According to PBE, Sc2Ag5Al [R-3m, No. 166] (uniaxial strain ε = -3% along [11-20]) has a calculated band gap of 0.00 eV.
At the MACE-MPA-0 (machine-learned potential) level, Cu2CdSnO4 [P312, No. 149] shows a bulk modulus of 102 GPa.
At the SevenNet-0+D3(BJ) (machine-learned potential) level, In5BN4P2 [P3m1, No. 156] ((0001) plane strained biaxially by -1%) shows a volume of 16.4 Å³ per atom.
At the r²SCAN level, HfZrSi2O8 [Pm, No. 6] shows a volume of 10.7 Å³ per atom.
At the PBEsol level, In2Ga3Al3N8 [Pm] shows a volume of 12.0 Å³ per atom.
At the PBE level, GeSi4C5 [I-4, No. 82] (remark: doubtful) shows an electron effective mass of 0.30 electron masses.
At the PET-OMAD-S (machine-learned potential) level, AuInSn [Amm2, No. 38] (uniaxial strain ε = -2% along [001]) shows an energy relative to the unstrained cell of 1.048 meV/atom and a uniaxial stress, positive in tension of -0.706 GPa.
According to MACE-MPA-0 (machine-learned potential), HfVS4 [P-4m2, No. 115] (remark: doubtful) has a bulk modulus of 102 GPa.
At the r²SCAN level, Ca2SSe [P-6m2, No. 187] shows a lowest optical phonon at the zone centre (negative if imaginary) of 104.3 cm⁻¹.
At the PBE level, In4AlN3Sb2 [R3m, No. 160] shows a volume of 20.3 Å³ per atom.
At the PBE level, VB [Fm-3m, No. 225] shows a volume of 9.8 Å³ per atom. Measurements on VB (Cmcm) find a volume of 9.16 Å³/atom (295 K, diffraction).
According to PBEsol, Cd2STe [R3m, No. 160] has a bulk modulus of 49 GPa.
At the HSE06@PBE level, InAlO3 [R32, No. 155] (uniaxial strain ε = +1.5% along [1-100]) shows a calculated band gap of 4.07 eV.
At the PET-OMat-S (machine-learned potential) level, Y2ScInN4 [R3m, No. 160] ((11-20) plane strained biaxially by -0.5%) shows an energy relative to the unstrained cell of 0.767 meV/atom and a mean in-plane stress, positive in tension of -1.781 GPa.
According to PET-OMat-S+D3(BJ) (machine-learned potential), trigonal Te (uniaxial strain ε = -3% along [1-100]) has a lowest optical phonon at the zone centre (negative if imaginary) of 79.90 cm⁻¹.
According to MACE-MPA-0 (machine-learned potential), InGa2AlO6 [R3, No. 146] ((0001) plane strained biaxially by -1%) has a volume of 10.2 Å³ per atom.
According to PBEsol, W4Mo3 [C2/m, No. 12] (uniaxial strain ε = +0.75% along [001]) has a longest distance from W to its first shell of neighbours of 2.741 Å and a mean transverse strain of -0.232 %.
According to PBE, VSiC2 [P3m1, No. 156] has a formation energy of 0.00 eV per atom.
According to AM05, InAlN2 [Pna2_1, No. 33] (remark: doubtful: it includes the strain energy of another functional's geometry) has an energy relative to the Cm structure of -58.28 meV/atom.
At the PBE level, a two-dimensional (2D) nanosheet of MnFeP2Te6 (remark: doubtful) shows a magnetic moment of 0.28 μB per atom.
At the PBEsol level, GeZrO3 [Pm-3m, No. 221] (pressurized to 6 GPa) shows a lattice constant a of 4.047 Å, a density of 5.309 g/cm³, a mean distance to the nearest neighbour of 2.191 Å and a mean distance from the Ge site to its 12 nearest neighbours of 2.861 Å.
At the LDA (VWN) level, NiPt [Pm-3m, No. 221] shows a calculated band gap of 0.00 eV. Measurements on Pt0.5Ni0.5 (alloy, disordered fcc, Fm-3m) find a band gap of 0 eV (a metal, no gap).
At the PBE+D3(BJ) level, InTe [R3m] (+2.4% biaxial strain in the (0001) plane) shows a strain normal to the (0001) plane of -1.914 %.
At the r²SCAN level, LuTaPtZn [P4mm] (on the lattice of ZrTaPtZn) shows a calculated band gap of 0.00 eV.
According to PET-OMat-S (machine-learned potential), Sc3AlIn2N6 [P31m, No. 157] has a volume of 14.2 Å³ per atom.
At the PBEsol level, BaSrTi2O6 [Fm-3m, No. 225] shows a volume of 12.3 Å³ per atom.
At the MACE-MPA-0 (machine-learned potential) level, Y2BiTaO7 [Imma, No. 74] shows a volume of 14.2 Å³ per atom.
According to PBE+D3(BJ), HfMoS4 [Pm, No. 6] (in the WMoS4 lattice) has a density of states within about 0.2 eV of the Fermi level of 0.494 states/eV per atom.
According to PBEsol, La2GaAlO6 [P4/mmm, No. 123] has an electron effective mass of 0.54 electron masses.
According to LDA (VWN), MoSeTe [R3m, No. 160] (under +4.5% shear between [1-100] and [0001]) has a calculated smallest direct gap of 1.342 eV.
At the PBEsol level, BaSrRu2O6 [Amm2] (+0.5% biaxial strain in the (010) plane) shows a longest distance from Ru to its first shell of neighbours of 2.040 Å and a strain normal to the (010) plane of -0.218 %.
According to PBEsol, a two-dimensional (2D) nanosheet of GeSb2Se2Te2 (uniaxial strain of +2.25% parallel to the shortest primitive vector) has an energy relative to the unstrained cell of 2.504 meV/atom and a uniaxial stress, positive in tension of 1.856 N/m.